Calculated properties

Calculations on MnNiRb2Cl6 [P4/mmm] with r2SCAN+U yield a heat of formation of -1.72 eV atom⁻¹.
Calculations on Sn7Co3Fe6 [R-3m] with DFT (PBE) yield a heat of formation of -0.02 eV atom⁻¹.
Calculations on Co3Ni2Mg5O9 [Pmm2] with r2SCAN meta-GGA yield a heat of formation of -1.99 eV atom⁻¹.
With r2SCAN meta-GGA, we obtain for Ni2AlSi [P63/mmc] a heat of formation of -0.58 eV atom⁻¹.
With DFT (PBE), we obtain for half-Heusler FeTaSb [F-43m] a heat of formation of -0.29 eV atom⁻¹.
With PBE+U, we obtain for NiCs2F5 [P4/mmm] a heat of formation of -2.54 eV atom⁻¹.
With r2SCAN meta-GGA, we obtain for CoVSbAs [P3m1] a heat of formation of -0.25 eV atom⁻¹.
Calculations on V3CrAsSe3 [Pm] with r2SCAN meta-GGA yield a heat of formation of -0.84 eV atom⁻¹.
Calculations on MnRh2H3 [Cmmm] with r2SCAN meta-GGA yield a heat of formation of -0.17 eV atom⁻¹.
Calculations on LuTeCl [P6_3mc] with DFT (PBE) yield a heat of formation of -1.63 eV atom⁻¹.
With r2SCAN meta-GGA, we obtain for Co2VTaAs2 [Pmn2_1] a heat of formation of -0.39 eV atom⁻¹.
With r2SCAN+rVV10, we obtain for FeCuCl6 [P2/m] a heat of formation of -0.87 eV atom⁻¹.
With r2SCAN meta-GGA, we obtain for Th5Mn2Fe4Si6 [I4mm] a heat of formation of -0.54 eV atom⁻¹.
With r2SCAN+U, we obtain for Ba2YMoO6 [Immm] a heat of formation of -3.09 eV atom⁻¹.
Calculations on Ti2FeCo [Fm-3m] with r2SCAN meta-GGA yield a heat of formation of -0.32 eV atom⁻¹.
With r2SCAN meta-GGA, we obtain for Tl2ScS2Cl [P21/m] a heat of formation of -1.44 eV atom⁻¹.
As measured, FeF2 (P42/mnm) has a formation enthalpy of -168 kcal/mol (rutile). With PBE+U, we obtain for rutile FeF2 [P42/mnm] a heat of formation of -2.61 eV atom⁻¹.
Calculations on Gd2Ta2C3 [R-3m] with r2SCAN+rVV10 yield a heat of formation of -0.56 eV atom⁻¹.
Calculations on RhPt3KO8 [R-3m] with r2SCAN meta-GGA yield a heat of formation of -0.88 eV atom⁻¹.
With DFT (PBE), we obtain for MnMgLi2F6 [Pc] a heat of formation of -2.91 eV atom⁻¹.
Calculations on GaRbTe2 [I4/mcm] with DFT (PBE) yield a heat of formation of -0.69 eV atom⁻¹.
Calculations on CaAgPb [Pnma] with r2SCAN meta-GGA yield a heat of formation of -0.45 eV atom⁻¹.
Calculations on ZnSi4P4Br2 [R-3m] with r2SCAN+rVV10 yield a heat of formation of -0.37 eV atom⁻¹.
In the lab, KH2PO4 (I-42d) shows a formation enthalpy of -1568 kJ/mol (298.15 K, National Bureau of Standards evaluation). Calculations on KH2PO4 [I4cm] with r2SCAN+rVV10 yield a heat of formation of -1.96 eV atom⁻¹.
With r2SCAN meta-GGA, we obtain for HfBaP2 [R-3m] a heat of formation of -1.32 eV atom⁻¹.
With DFT (PBE), we obtain for hexagonal perovskite VBaS3 a heat of formation of -1.39 eV atom⁻¹.
Calculations on CsMnO4H4 [P-1] with r2SCAN+rVV10 yield a heat of formation of -1.45 eV atom⁻¹.
With r2SCAN+rVV10, we obtain for IrCsCl5 [P2/c] a heat of formation of -1.20 eV atom⁻¹.
With r2SCAN+rVV10, we obtain for In3Pd2Na2 [P-3m1] (NSP calculation) a heat of formation of -0.31 eV atom⁻¹.
Calculations on RbCuBr3 [I4/mcm] with r2SCAN+rVV10 yield a heat of formation of -1.07 eV atom⁻¹.
With r2SCAN+U, we obtain for Na23Tb3Mn10O36 [P1] a heat of formation of -2.09 eV atom⁻¹.
With PBE0, we obtain for ScCoF6 [R-3] a heat of formation of -3.22 eV atom⁻¹.